crystal; symmetry; system; theory; remark; electron affinity [eV]; experiment
SnGe2SeTe2 (11-20); P3m1, No. 156; film thickness 8.5 Å; GGA-PBE; -; 4.05; -
Ga2AlP2As (11-20); P3m1, No. 156; film thickness 7.9 Å; HSE06@PBE; -; 3.88; -
scheelite-type lead(II) tungstate (001); -; film thickness 11.9 Å; GGA-PBE; -; 3.92; -
GeSb2Se2Te2; R3m, No. 160; atomically thin sheet, 2-layer slab; rev-vdW-DF2; doubtful; 5.22; -
LaYO3; P3m1; (11-20) surface, 7.6 Å film; GGA-PBEsol; -; 1.33; -
BiTeCl; P63mc; sheet, 1 layer; HSE06@PBE; doubtful; 4.69; -
lead(II) selenide; Cmcm, No. 63; atomically thin sheet, 2-layer slab; HSEsol; -; 3.34; PbSe (Fm-3m): electron affinity = 4.2 eV
bismuth disulfide (001); C2/m, No. 12; film thickness 4.4 Å; TPSS; -; 3.90; -
orthorhombic germanium monoselenide; -; atomically thin sheet, 3-layer slab; HSE; -; 3.42; GeSe (Pnma): electron affinity = 4.27 eV (ionisation energy less the band gap)
In3AsSb2 (010); Imm2, No. 44; film thickness 13.5 Å; GGA-PBE; -; 4.31; -
In3GaSe3S; Cm, No. 8; atomically thin sheet, 2-layer slab; PBE+D3(BJ); doubtful; 4.34; -
ordered Si0.5Ge0.5 (11-20); P-3m1, No. 164; 4.0 Å slab, dangling bonds saturated with H; GGA-PBEsol; -; 2.90; -
Al2NP (11-20); P3m1, No. 156; film thickness 7.0 Å; LDA; -; 3.94; -
ordered In0.5Ga0.5Se; P3m1, No. 156; atomically thin sheet, 2-layer slab; r2SCAN+D3(BJ); doubtful; 4.59; -
ordered InAs0.6Sb0.4 (100); I-4m2, No. 119; film thickness 8.9 Å; GGA-PBEsol; -; 4.02; -
K2ClBr; R-3m; (11-20) surface, 9.0 Å film; GGA-PBE; -; 1.55; -
InGaS2; P63mc; sheet, 3 layers; RPBE+D3; doubtful; 5.11; -
β-silicon nitride (0001); P63/m, No. 176; film thickness 4.4 Å; LDA; -; 4.86; Si3N4 (amorphous): electron affinity = 2 eV
zinc-blende ZnS (110); F-43m, No. 216; film thickness 5.7 Å; HSE06@PBE; -; 3.37; electron affinity = 3.8 eV ((110) face, photoemission ionisation energy minus band gap)
aluminum nitride; -; slab model of the (11-20) surface, thickness ≈ 8 Å, Sc substituted for the outermost Al; GGA-PBE; -; 1.77; -
Cd3SSe2 (100); I-4m2, No. 119; film thickness 8.6 Å; r²SCAN; -; 4.21; -
InAlPSb (11-20); P3m1, No. 156; film thickness 6.4 Å; GGA-PBE; -; 4.59; -
2H-WSSe; P63mc; sheet, 1 layer; HSE06@PBE; doubtful; 2.90; -
AlAs; -; (110) film, about 8 Å thick, with Sb for the outermost As; GGA-PBEsol; -; 4.32; -
Ga3AlP2As2 (010); Cm, No. 8; film thickness 3.9 Å; r²SCAN; -; 3.67; -
Cd5Se2Te3; Cm; (010) surface, 4.6 Å film; GGA-PBE; -; 3.64; -
orthorhombic BaBr2; Pnma; (001) surface, 14.8 Å film; PBEsol+D3(BJ); -; 1.47; -
Cd2ZnSSe2 (100); I-4m2, No. 119; film thickness 10.5 Å; r²SCAN; -; 4.11; -
aluminium oxide (11-20); R-3, No. 148; film thickness 7.3 Å; LDA; -; 4.23; Al2O3 (phase not stated): electron affinity = 1.35 eV
BeZnO2; I-42d; (110) surface, 4.6 Å film; HSE06@PBE; -; 3.26; -
In3Al2As4Sb (11-20); R3m, No. 160; film thickness 6.5 Å; PBE+D3; -; 4.46; -
ordered Ge0.5Si0.5O2 (100); Cmmm, No. 65; film thickness 15.3 Å; TPSS; -; 4.87; -